Computed values

monoclinic LiCoPO4 (Cc) was studied in r²SCAN+U, where its volume equals 12.0 Å³/atom. Measurements on LiCoPO4 (Pnma) find a volume of 10.15 Å³/atom (243 K, diffraction).